First-principles data

TaNb2VN4 [No. 156] by r2SCAN -> formation energy -1.29 eV per atom
Hg3ZnTe4 [No. 6] by HSE06 -> calculated smallest direct gap 0.395 eV
TiV2CN2 [No. 107] by r2SCAN+SOC -> formation energy -1.24 eV per atom
In5N3P2 [No. 166] by PBEsol (remark: doubtful) -> density of states within about 0.2 eV of the Fermi level 0.236 states/eV per atom
Hg3Mn3Se4Te2 [P3m1] by LDA (remark: not the ground state; doubtful: it includes the strain energy of another functional's geometry) -> formation energy 0.08 eV per atom
Na2TlBiBr6 [No. 146] by vdW-DF-C09 (remark: doubtful: it includes the strain energy of another functional's geometry) -> formation energy -1.38 eV per atom
Cs3LaY2S6 [No. 8], on the lattice of Cs3LaSc2S6 by PBEsol -> static dielectric constant 11.9
Mn4Al3Si [P4/mmm] by PBEsol -> magnetic moment 0.76 μB per atom
HfInS2 [No. 166] by LDA (remark: doubtful: it includes the strain energy of another functional's geometry) -> formation energy -1.23 eV per atom
GaAl3Sb3As [Pmm2], +1.5% biaxial strain in the (100) plane by HSE06 -> lattice constant a 4.245 Å, lattice constant b 8.690 Å, lattice constant c 6.119 Å, density 4.347 g/cm³, mean distance to the nearest neighbour 2.590 Å, shortest distance from As to its first shell of neighbours 2.509 Å
Mg4ZnO5 [No. 12] by PET-MAD-S 1.6 (machine-learned potential) -> shear modulus (Hill average) 120.4 GPa, Young's modulus (Hill average) 289.5 GPa, Poisson's ratio (Hill average) 0.202, longitudinal speed of sound in a polycrystal 8.657 km/s, transverse speed of sound in a polycrystal 5.288 km/s, elastic Debye temperature 825.0 K
EuMg2Au [No. 63] by r2SCAN -> formation energy -0.54 eV per atom
Cd2HgZn3S6 [No. 156] by LDA -> calculated smallest direct gap 0.609 eV
InGa2Al2N5 [No. 160] by r2SCAN -> electron effective mass 0.22 electron masses
Zr2NbB6 [No. 191] by MS1 -> density of states within about 0.2 eV of the Fermi level 0.215 states/eV per atom
Cl [Cmce], at 8 GPa by PET-OMAD-S+D3(BJ) (machine-learned potential) -> volume 18.3 Å³ per atom; vs experiment: Cl (Cmce) at ambient pressure: volume 28.86 Å³/atom (113 K, diffraction)
Y3RhGa3Si2 [No. 189] by SevenNet-0 (machine-learned potential) (remark: without LO-TO splitting) -> highest zone-center phonon 230 cm⁻¹
Y2TaNbSi2 [P-4m2] by PET-OMat-S (machine-learned potential) -> elastic constant C11 121.7 GPa, elastic constant C12 129.0 GPa, elastic constant C13 62.59 GPa, elastic constant C33 162.2 GPa, elastic constant C44 58.34 GPa
TiTaCN [No. 166] by PET-OMAD-S (machine-learned potential) -> elastic constant C44 197.2 GPa, Poisson's ratio (Hill average) 0.250, longitudinal speed of sound in a polycrystal 6.910 km/s, transverse speed of sound in a polycrystal 3.990 km/s, elastic Debye temperature 607.7 K
Sc6Ga2O [No. 225], on the lattice of Sc6Al2O by TM -> density of states within about 0.2 eV of the Fermi level 1.063 states/eV per atom
Ca3Tl3SeS2Cl3 [No. 8], +1% uniaxial strain along [100] by r2SCAN+rVV10 -> lowest optical phonon at the zone centre (negative if imaginary) 41.73 cm⁻¹
Ag4Zn2InGa [No. 65] by PET-MAD-S 1.6 (machine-learned potential) -> shear modulus (Hill average) 12.23 GPa, Young's modulus (Hill average) 34.75 GPa, highest zone-centre vibration of the computed cell 167.8 cm⁻¹, energy of mixing from Ag2ZnIn and Ag2ZnGa in the I4/mmm structure 5.805 meV/atom, Poisson's ratio (Hill average) 0.421, longitudinal speed of sound in a polycrystal 3.145 km/s
Pd3Zn [No. 47], on the lattice of Rh3Zn by r2SCAN+SOC -> mean Fermi velocity 3.909 10⁵ m/s
HfTi2Pt4P4 [No. 121] by PBE0-1/3+SOC -> volume 17.8 Å³ per atom